DFT results

1. L12 Pd3V, +1.5% uniaxial strain along [111]: HISS (remark: not the ground state; doubtful) magnetization M 0.79 μB/atom
2. cubic CoInMn2 (space group F-43m): optB88-vdW (remark: not the ground state) magnetization M 1.92 μB/atom [experiment: saturation moment per atom = 0.475 μB (polycrystal, 5 K, SQUID)]
3. monoclinic CrCu2O4Sc (space group P2/m), on the lattice of Cu2CrGaO4: AM05+U magnetization M 0.00 μB/atom
4. rhombohedral H6MnNa3 (space group R-3), -3.6% biaxial strain in the (11-20) plane: PBEsol+SOC magnetization M 0.20 μB/atom
5. cubic F3GaV (space group Pm-3m): GGA-PBEsol magnetization M 0.00 μB/atom
6. CuMn2InS4 (space group I-42m), on the lattice of CuMn2InSe4: r²SCAN+rVV10 magnetization M 0.00 μB/atom
7. trigonal Co4Ge2Mn3 (space group P-3m1): GGA-PBEsol magnetization M 1.39 μB/atom
8. tetragonal AuNi5 (space group P4/mmm): BEEF-vdW magnetization M 0.50 μB/atom